Simulation summary

With GW (G0W0@PBE), we obtain for tetragonal NiSi (P4/nmm) a calculated E_gap of 0.00 eV. As measured, NiSi (Pnma) has a band gap of 0 eV (a metal, no gap).
Calculations on tetragonal K2SeO4 (I4/mmm) with HISS yield a calculated lowest direct band-gap energy E_dir of 3.586 eV.
Calculations on rhombohedral CuVN2 (R-3m) with RPA@r²SCAN yield a ΔH_f of -0.09 eV atom⁻¹.
Calculations on α-BeSO4 (4.5 GPa) with GW (G0W0@PBEsol) yield a calculated lowest direct band-gap energy E_dir of 11.09 eV.
Calculations on tetragonal Ti2AgCu (P4mm) with DFT-r2SCAN yield a DOS near E_F (about ±0.2 eV) of 0.563 states/eV per atom and an average v_F of 3.859 10⁵ m/s.
Calculations on tetragonal BaZrO3 (I4/mcm) (strained +3% in shear between [110] and [001]) with DFT-PBEsol yield a frequency of the lowest Γ-point optical mode (negative values denote imaginary frequencies) of 40.33 cm^-1, an average electronic part of the relative permittivity of 4.950 and a zero-frequency electronic refractive index (directional average) of 2.225. Measurements on unstrained BaZrO3 (Pm-3m) find an electronic permittivity of 4.
Calculations on orthorhombic NiCu3 (Pmmm) with DFT (LDA) (remark: doubtful: it includes the strain energy of another functional's geometry) yield an energy relative to the I4/mmm phase of -0.59 meV/atom.
With DFT-PBEsol, we obtain for tetragonal CuAuIn2Te4 (I-4) a transverse elastic wave velocity in the polycrystal of 1.649 km s⁻¹ and a Debye temperature from elastic constants of 175.4 K.
Calculations on trigonal Pb3Hf2ZrO9 (P3m1) with DFT-PBEsol yield a cell volume per atom of 14.3 A^3/atom.
Calculations on monoclinic HgBeS2 (Cm) with PET-OMat-S (machine-learned potential) (remark: without LO-TO splitting) yield a highest-frequency Γ mode without LO–TO splitting of 535 cm^-1.
Calculations on Cs2RbIr3S6 (Cm) with DFT-HSE06 yield a cell volume per atom of 21.9 A^3/atom.
Calculations on Si4CGe3 (P-4m2) with rev-vdW-DF2 yield a frequency of the lowest Γ-point optical mode (negative values denote imaginary frequencies) of 71.37 cm^-1.
With EAM (force field), we obtain for monoclinic NiCo5 (P2/m) a cell volume per atom of 11.1 A^3/atom.
Calculations on rhombohedral YPt2Al (R-3m) with MS-B86bl (remark: doubtful: it includes the strain energy of another functional's geometry) yield a ΔH_f of -1.15 eV atom⁻¹.
With DFT-r2SCAN, we obtain for orthorhombic TaCo2B2 (Fmmm) a DOS near E_F (about ±0.4 eV) of 0.501 states/eV per atom and a highest Gamma-point phonon wavenumber of the calculated cell of 667.9 cm^-1.
Calculations on InGa2As2Sb (Cm) with DFT-HSE06 yield a ΔH_f of -0.30 eV atom⁻¹.
With DFT-PBEsol, we obtain for rhombohedral NbCo3Si4 (R3) a cell volume per atom of 12.1 A^3/atom.
Calculations on h-BN (P63/mmc) (under uniaxial strain of +3.6% in the [1-100] direction, other dimensions fixed) with DFT-HSE06 yield a calculated lowest direct band-gap energy E_dir of 5.745 eV. When BN (hexagonal (h-BN), P63/mmc) is measured, the smallest direct gap is 6.4 eV (film, 300 K, photocurrent spectroscopy).
Calculations on β-Ga2O3 (C2/m) (+2% biaxial strain in the (001) plane, other dimensions held) with DFT-PBEsol (remark: without LO-TO splitting) yield a highest-frequency Γ mode without LO–TO splitting of 707 cm^-1. In experiments on unstrained Ga2O3 (beta, monoclinic, C2/m), the highest zone-centre phonon is 767.3 cm⁻¹ (293 K, polarized micro-Raman).
With DFT-HSE06, we obtain for monoclinic PbZn3TeSe2S (Pm) a ΔH_f of -0.65 eV atom⁻¹.
Calculations on orthorhombic ordered Cs0.5Rb0.5CN (Pmm2) with r²SCAN+D4 yield a calculated E_gap of 5.45 eV.
With DFT-HSE06, we obtain for WRu2VC4 (Pmm2) (remark: doubtful: it includes the strain energy of another functional's geometry) a ΔH_f of 0.03 eV atom⁻¹.
With HISS, we obtain for Pt2Pd (I4/mmm) a DOS near E_F (about ±0.2 eV) of 1.066 states/eV per atom and an average v_F of 5.182 10⁵ m/s.
Calculations on hexagonal LuSH (P63/mmc) with DFT-PBEsol yield a cell volume per atom of 13.6 A^3/atom.